First-principles data

Ti₂Zr₂SiGe in Amm2, 1 + 1 superlattice by GGA-PBEsol => density 5.963 g/cm³, mean distance to the nearest neighbour 2.632 Å, lattice constant a 5.571 Å, lattice constant b 3.808 Å, lattice constant c 9.948 Å, mean distance from Ge to its 9 nearest neighbours 2.754 Å
SrCaFe₂O₄ in P4/mmm, 1 + 1 superlattice by GGA-PBEsol => density 5.213 g/cm³, mean distance to the nearest neighbour 2.065 Å, lattice constant a 3.817 Å, lattice constant c 6.633 Å, mean distance from Sr to its 8 nearest neighbours 2.603 Å, mean distance from Ca to its 8 nearest neighbours 2.456 Å
CoNiSi₂Ge₂ in R3m, 2 + 2 superlattice by GGA-PBEsol => density 6.436 g/cm³, mean distance to the nearest neighbour 2.314 Å, lattice constant a 3.863 Å, lattice constant c 19.11 Å, mean distance from Si to its 4 nearest neighbours 2.342 Å, mean distance from Ge to its 4 nearest neighbours 2.405 Å
YBiSc2O6 in P-6m2, 2 + 2 superlattice by GGA-PBE => density 5.592 g/cm³, mean distance to the nearest neighbour 2.134 Å, lattice constant a 3.613 Å, lattice constant c 25.41 Å, mean distance from Y to its 6 nearest neighbours 2.313 Å, mean distance from Bi to its 6 nearest neighbours 2.402 Å
SrSeS in Cmme, 2 + 2 superlattice by r²SCAN => density 3.788 g/cm³, mean distance to the nearest neighbour 2.538 Å, lattice constant a 5.828 Å, lattice constant b 10.26 Å, lattice constant c 11.65 Å, mean distance from S to its nearest neighbour 2.136 Å
Cd₂Zn₂Se₂TeS in P3m1, 1 + 1 superlattice by GGA-PBEsol => density 5.447 g/cm³, mean distance to the nearest neighbour 2.489 Å, lattice constant a 4.157 Å, lattice constant c 13.71 Å, mean distance from Te to its 4 nearest neighbours 2.632 Å, mean distance from S to its 4 nearest neighbours 2.483 Å
Pt₂BiSn in P6̄m2 by GGA-PBE => density 13.38 g/cm³, mean distance to the nearest neighbour 2.782 Å, lattice constant a 4.304 Å, lattice constant c 5.555 Å, mean distance from Pt to its 8 nearest neighbours 2.829 Å
TaVCo₆ in Cmme, 2 + 2 superlattice by GGA-PBEsol => density 10.86 g/cm³, mean distance to the nearest neighbour 2.445 Å, lattice constant a 5.008 Å, lattice constant b 7.144 Å, lattice constant c 10.01 Å, mean distance from V to its 12 nearest neighbours 2.486 Å
FeMnB₂ in Pmc2₁ by GGA-PBEsol => density 6.875 g/cm³, mean distance to the nearest neighbour 1.966 Å, lattice constant a 2.952 Å, lattice constant b 4.034 Å, lattice constant c 5.371 Å, mean distance from Mn to its 7 nearest neighbours 2.146 Å
LiMg in P-6m2, 3 + 3 superlattice by GGA-PBEsol => density 1.213 g/cm³, lattice constant a 3.134 Å, lattice constant c 15.08 Å, mean distance from Mg to its 12 nearest neighbours 3.131 Å
LuZr in P-3m1, 2 + 2 superlattice by GGA-PBE => density 8.518 g/cm³, mean distance to the nearest neighbour 3.209 Å, lattice constant a 3.360 Å, lattice constant c 10.61 Å, mean distance from Lu to its 12 nearest neighbours 3.363 Å, mean distance from Zr to its 12 nearest neighbours 3.285 Å
MoWGe₂Si₂ in Amm2, 1 + 1 superlattice by DFT-LDA => density 9.573 g/cm³, mean distance to the nearest neighbour 2.612 Å, lattice constant a 4.577 Å, lattice constant b 4.580 Å, lattice constant c 7.963 Å, mean distance from W to its 10 nearest neighbours 2.644 Å
SiC₃ in P4̄m2 by GGA-PBE => density 3.296 g/cm³, mean distance to the nearest neighbour 1.697 Å, lattice constant a 2.803 Å, lattice constant c 4.112 Å, mean distance from Si to its 4 nearest neighbours 1.835 Å
MgZnCd₂Te₄ in P4̄m2, 1 + 1 superlattice by GGA-PBEsol => density 5.291 g/cm³, mean distance to the nearest neighbour 2.740 Å, lattice constant a 4.498 Å, lattice constant c 12.79 Å, mean distance from Mg to its 4 nearest neighbours 2.776 Å, mean distance from Zn to its 4 nearest neighbours 2.662 Å
orthorhombic SiS2 in Ibam by PBE+D3(BJ) => density 2.161 g/cm³, mean distance to the nearest neighbour 2.145 Å, lattice constant a 5.386 Å, lattice constant b 9.512 Å, lattice constant c 5.532 Å, mean distance from S to its 2 nearest neighbours 2.145 Å; vs experiment: density = 2.02 g/cm³ (orthorhombic), a = 5.564 Å (structure determination, on the paper's own axes)
AgPb in P4/mmm, 3 + 3 superlattice by GGA-PBEsol => density 11.38 g/cm³, mean distance to the nearest neighbour 3.005 Å, lattice constant a 3.431 Å, lattice constant c 11.72 Å, mean distance from Pb to its 12 nearest neighbours 3.377 Å, mean distance from Ag to its 12 nearest neighbours 3.042 Å
Ag₂CoSn in Pm by GGA-PBEsol => density 9.964 g/cm³, mean distance to the nearest neighbour 2.644 Å, lattice constant a 4.918 Å, lattice constant b 4.570 Å, lattice constant c 5.834 Å, β of the conventional cell 90.42 °
Ga₂SbAs in Pmm2, 3 + 3 superlattice by GGA-PBEsol => density 5.465 g/cm³, mean distance to the nearest neighbour 2.512 Å, lattice constant a 4.165 Å, lattice constant b 12.55 Å, lattice constant c 5.861 Å, mean distance from Sb to its 4 nearest neighbours 2.619 Å
K₂CdPbPSb in Pc, 2 + 2 superlattice by GGA-PBE => density 4.221 g/cm³, mean distance to the nearest neighbour 2.969 Å, lattice constant a 11.84 Å, lattice constant b 9.211 Å, lattice constant c 7.944 Å, β of the conventional cell 90.16 °
Sr6SnGeO2 in Pmma, 2 + 2 superlattice by GGA-PBEsol => density 4.844 g/cm³, mean distance to the nearest neighbour 2.722 Å, lattice constant a 7.137 Å, lattice constant b 5.047 Å, lattice constant c 14.26 Å, mean distance from Sn to its 12 nearest neighbours 3.587 Å
Pb₄TeSSe₂ in P4mm, 1 + 1 superlattice by GGA-PBEsol => density 8.126 g/cm³, mean distance to the nearest neighbour 2.943 Å, lattice constant a 4.343 Å, lattice constant c 12.42 Å, mean distance from S to its 6 nearest neighbours 3.044 Å, mean distance from Te to its 6 nearest neighbours 3.131 Å
HfZrNb2S8 in P2/m by PBE+D3(BJ) => density 4.997 g/cm³, mean distance to the nearest neighbour 2.486 Å, lattice constant a 6.008 Å, lattice constant b 3.446 Å, lattice constant c 11.43 Å, β of the conventional cell 90.14 °
Zr₂S₂SeTe in P3m1 by PBE+D3(BJ) => density 5.117 g/cm³, mean distance to the nearest neighbour 2.631 Å, lattice constant a 3.722 Å, lattice constant c 12.26 Å, mean distance from Zr to its 6 nearest neighbours 2.676 Å
InGa₃As₂P₂ in Pm, 4 + 4 superlattice by GGA-PBEsol => density 4.921 g/cm³, mean distance to the nearest neighbour 2.411 Å, lattice constant a 5.651 Å, lattice constant b 3.993 Å, lattice constant c 16.02 Å, β of the conventional cell 90.01 °
Ta2HfNbV2C4 in Pm, 1 + 1 superlattice by r²SCAN => density 10.64 g/cm³, mean distance to the nearest neighbour 2.140 Å, lattice constant a 5.395 Å, lattice constant b 3.112 Å, lattice constant c 7.498 Å, β of the conventional cell 103.8 °
NbW3 in R-3m by r²SCAN => density 16.36 g/cm³, mean distance to the nearest neighbour 2.764 Å, lattice constant a 9.054 Å, lattice constant c 2.764 Å, mean distance from W to its 8 nearest neighbours 2.770 Å
ZrTiN₂ in P4/nmm, 4 + 4 superlattice by GGA-PBE => density 6.317 g/cm³, mean distance to the nearest neighbour 2.141 Å, lattice constant a 3.151 Å, lattice constant c 17.70 Å, mean distance from Zr to its 6 nearest neighbours 2.255 Å, mean distance from Ti to its 6 nearest neighbours 2.191 Å
Al2AsP in R3m, 2 + 2 superlattice by GGA-PBEsol => density 3.064 g/cm³, mean distance to the nearest neighbour 2.398 Å, lattice constant a 3.942 Å, lattice constant c 38.63 Å, mean distance from P to its 4 nearest neighbours 2.391 Å, mean distance from As to its 4 nearest neighbours 2.438 Å
TaMoW6 in R-3m, 1 + 1 superlattice by r²SCAN => density 17.82 g/cm³, mean distance to the nearest neighbour 2.749 Å, lattice constant a 9.002 Å, lattice constant c 5.498 Å, mean distance from Ta to its 8 nearest neighbours 2.754 Å, mean distance from Mo to its 8 nearest neighbours 2.754 Å
HfZrSeTe₃ in P3m1, 2 + 2 superlattice by PBE+D3(BJ) => density 7.392 g/cm³, mean distance to the nearest neighbour 2.811 Å, lattice constant a 3.830 Å, lattice constant c 25.87 Å, mean distance from Zr to its 6 nearest neighbours 2.839 Å, mean distance from Hf to its 6 nearest neighbours 2.819 Å
TaNbCN in P3m1, 4 + 4 superlattice by GGA-PBE => density 11.05 g/cm³, mean distance to the nearest neighbour 2.235 Å, lattice constant a 3.006 Å, lattice constant c 23.03 Å, mean distance from N to its 6 nearest neighbours 2.256 Å, mean distance from C to its 6 nearest neighbours 2.253 Å
HfNbC₂ in P6̄m2 by GGA-PBE => density 8.781 g/cm³, mean distance to the nearest neighbour 2.181 Å, lattice constant a 3.777 Å, lattice constant c 4.522 Å, mean distance from Hf to its 5 nearest neighbours 2.213 Å